DFT results

Hf2N [P-3m1] by r2SCAN+rVV10 => density 13.36 g/cm³, cohesive energy 7.48 eV/atom, states at Fermi level 0.72 per eV per atom
tetragonal CuRh2O4 by DFT-r2SCAN => volume 10.9 Å³ per atom [lab value: volume = 10.76 Å³/atom (295 K, diffraction)]
RuPt8 [I4/mmm, #139] by DFT-r2SCAN => largest atomic moment 2.15 μB, magnetisation 0.47 T, size of the spin polarisation at Fermi level 1 %, lead of parallel spins over the best other order 70 meV per magnetic atom
MgZn2-type ZrRu2 (21-30) by DFT-r2SCAN => work function 4.02 eV
Zn8WP8Se7S16 [Cm, #8], NM calculation by r2SCAN+D4 => density 3.92 g/cm³
paramelaconite (Cu4O3), (112)-oriented surface by DFT-r2SCAN => adsorption energy of OH by r2SCAN -0.23 eV, adsorption energy of OOH by r2SCAN 3.12 eV, adsorption energy of OH less that of OOH by r2SCAN -3.353 eV
GdCo2Ge2 [I4/mmm] by DFT-r2SCAN => formation energy -0.52 eV per atom
wurtzite-derived Zn2SbN3 by HSE06+D3 => calculated least direct gap 1.69 eV, calculated band gap with spin-orbit coupling 1.69 eV, density 6.48 g/cm³, energy above competing phases 103 meV/atom [lab value: Zn2SbN3 (alloy, P63mc): band gap = 1.55 eV (film, 4.25 K, near-band-edge photoluminescence)]
Hf6C5N [C2/m, #12] by DFT-r2SCAN => density 12.83 g/cm³, energy above competing phases -2 meV/atom, cohesive energy 8.02 eV/atom, states at Fermi level 0.13 per eV per atom
CdGaON [Pca2_1, #29], Cu-for-Cd substitution by the study of a defect (r2SCAN, against HSE06's band edges) => defect's formation energy in mid-gap, under the growth that favours it 1.65 eV
CuPt-ordered Ga2AsP [R3m] by DFT-HSE06 => formation energy -0.47 eV per atom
Na3Zn2O4 [Pnnm, #58] by r2SCAN+rVV10 => elongation of the equilibrium shape 1.035, flatness of the equilibrium shape 1.07, share of the equilibrium shape on its main form of face 36 %, mean surface energy of the equilibrium shape 0.81 J/m², formation energy of a 5 nm particle -1.386 eV per atom, sphericity of the equilibrium shape 0.93